First-principles data

Bi2Sr5Sb2 in #64 | r2SCAN+rVV10 | incompressibility 34 GPa
Sc2TeSe2 in #71 | r2SCAN meta-GGA | rigidity modulus 31 GPa | E 76 GPa
NiPdGe in P4/nmm, pair: Ni Pd | PET-OMATPES, in a cluster expansion on structures that the potential relaxed and DFT didn't (remark: or higher) | T for full site disorder (MLIP-based CE) 4000 K
tetragonal BaO2 in I4/mmm | r2SCAN meta-GGA (remark: without LO-TO splitting) | highest-frequency Γ mode without LO–TO splitting 908 1/cm [expt.: highest zone-centre phonon 843 cm⁻¹ (powder, Raman)]